Zr<sub>5</sub>Al<sub>3</sub>C (P6<sub>3</sub>/mcm), (0001) surface plane | DFT-r2SCAN | work function φ 3.5 eV
HfTi<sub>2</sub>N (Cmmm), (100) surface plane | DFT-r2SCAN | work function φ 4.2 eV
TaRu (P4/mmm), (101) surface | DFT-r2SCAN | work function φ 4.5 eV
Pd<sub>4</sub>B (C2/c), (010) surface plane | RPBE | work function φ 4.3 eV
Ni<sub>2</sub>Pt<sub>3</sub> (P-1), (1-12) surface plane | DFT-r2SCAN | work function φ 5.2 eV
vanadium (V) (Pm-3n), (211) surface plane | DFT-r2SCAN | work function φ 4.1 eV [expt.: V (Im-3m): work function = 4.3 eV]
HfAl (Pnma), (210) surface plane | DFT-r2SCAN | work function φ 4.2 eV
HfMoGe (Pnma), (001) surface plane | DFT-PBEsol | work function φ 4.4 eV
HfGaGe (Cmcm), (010) surface plane | r2SCAN+rVV10 | work function φ 4.2 eV
Sc<sub>3</sub>BC<sub>3</sub> (C2/m), (100) surface plane | DFT-r2SCAN | work function φ 3.7 eV
half-Heusler yttrium platinum antimonide, (100) surface plane | r2SCAN+rVV10 | work function φ 3.8 eV
PtAg<sub>2</sub> (P-3m1), (01-12) surface plane | DFT-r2SCAN | work function φ 4.5 eV
ScWSi (P-62m), (10-10) surface plane | DFT-r2SCAN | work function φ 3.5 eV
α-Ce (Fm-3m), (110) surface | DFT-r2SCAN | work function φ 3.0 eV [expt.: Ce (fcc, Fm-3m): work function = 2.84 eV]
V<sub>5</sub>Si<sub>4</sub> (Pnma), (031) surface plane | DFT-r2SCAN | work function φ 4.5 eV
HfMnSi (Pnma), (013) surface plane | DFT-r2SCAN | work function φ 4.1 eV
In3Se2S2 (C2/m), (201) surface | DFT-r2SCAN | work function φ 4.1 eV
Tb<sub>11</sub>Ni<sub>4</sub>In<sub>9</sub> (Cmmm), (120) surface plane, no spin | DFT-r2SCAN | work function φ 3.6 eV
FeCo3Al2 (P4/mmm), (110) surface | DFT-r2SCAN | work function φ 4.9 eV
Nb3Tc (Fm-3m), (111) surface | DFT-r2SCAN | work function φ 3.6 eV
Zr<sub>3</sub>AlO (Cmcm), (010) surface plane | r2SCAN+rVV10 | work function φ 3.5 eV
SrRu<sub>2</sub>Sb<sub>2</sub> (I4/mmm), (105) surface plane | DFT-PBEsol | work function φ 3.7 eV
VNiSi (Pnma), (101) surface plane | DFT-r2SCAN | work function φ 4.2 eV
CoNi<sub>2</sub> (Immm), (013) surface plane | DFT-r2SCAN | work function φ 4.9 eV
ScMgCo<sub>4</sub>B<sub>4</sub> (P2<sub>1</sub>/m), (100) surface plane, no spin | DFT-r2SCAN | work function φ 2.2 eV
Li<sub>3</sub>Ag<sub>3</sub>Sn (P6<sub>3</sub>/m), (12-31) surface plane | r2SCAN+rVV10 | work function φ 4.0 eV
tetragonal pentamolybdenum trisilicide, (211) surface plane | DFT-PBEsol | work function φ 4.6 eV
thorium disilicide (ThSi<sub>2</sub>) (I4<sub>1</sub>/amd), (107) surface plane | DFT-PBEsol | work function φ 3.8 eV
Zr<sub>3</sub>As (P4<sub>2</sub>/n), (210) surface plane | DFT-r2SCAN | work function φ 3.2 eV
Ce<sub>3</sub>Rh<sub>4</sub>Si<sub>4</sub> (Immm), (107) surface plane | DFT-r2SCAN | work function φ 3.7 eV
Ti8Si (I4/mmm), (001) surface | DFT-r2SCAN | work function φ 3.9 eV
BaRh<sub>2</sub>Si<sub>9</sub> (C2/c), (010) surface plane | DFT-r2SCAN | work function φ 4.4 eV